Computed values

Task: estimate the PBEsol result for CdSnO3 [No. 12].
Answer: calculated band gap 0.84 eV
Measurements on CdSnO3 (Pnma) find an optical gap of 3.0 eV (at an unstated temperature).

Q: What does AM05 give for Ag2AlInTe4 [No. 82] (-0.8% isotropic strain within the (001) plane)?
A: The calculated band gap is 0.70 eV.

Task: estimate the PBEsol result for TiFeO3 [No. 161] (at p = 5 GPa).
Answer: calculated band gap 0.00 eV

Q: What does LDA give for SnNbTe4 [No. 187] (at p = 4 GPa)?
A: The calculated band gap is 0.00 eV.

Q: What does B3PW91 give for wurtzite InAs [No. 186] (-3% isotropic strain within the (0001) plane)?
A: The calculated band gap is 0.54 eV.
In experiments on InAs (wurtzite, P63mc), the band gap is 0.44 eV (nanostructure, 300 K, polarized photocurrent spectroscopy).

Task: estimate the PBE result for ZrSnS4 [Cmmm] (on the lattice of VSnS4).
Answer: calculated band gap 0.00 eV

Q: What does PBE give for AgGa4 [No. 68]?
A: The calculated band gap is 0.00 eV.

Q: What does PBEsol give for ordered Ta0.875Nb0.125 [No. 229]?
A: The calculated band gap is 0.00 eV.

Q: What does HSEsol give for Zn6SeTe5 [No. 8]?
A: The calculated band gap is 1.98 eV.

Q: What does HSE06@PBE give for In2O3 [No. 62]?
A: The calculated band gap is 1.51 eV.
In the lab, In2O3 (Ia-3) shows a band gap of 2.72 eV (single crystal, indirect, optical absorption).

Q: What does TPSS give for Ga2Al3As4Sb [No. 160] (+3.6% isotropic strain within the (10-10) plane)?
A: The calculated band gap is 0.00 eV.

Q: What does HSE06 give for BiAsSeTe2 [No. 160] (keeping the BiSbSeTe2 lattice)?
A: The calculated band gap is 0.29 eV.

Q: What does PBE give for a freestanding sheet of ZrTaS2Te2?
A: The calculated band gap is 0.00 eV.

Task: estimate the PW91 result for Hf2Zr2CN2 [No. 160] (-0.75% isotropic strain within the (0001) plane).
Answer: calculated band gap 0.00 eV

Task: estimate the PBEsol result for LuPdBi [No. 216] (keeping the LuNiBi lattice) (remark: doubtful: the gap is so narrow that the bands may be crossed or inverted).
Answer: calculated band gap 0.10 eV

Task: estimate the PBE0@PBE result for TlGaSeTe [Fmmm].
Answer: calculated band gap 1.31 eV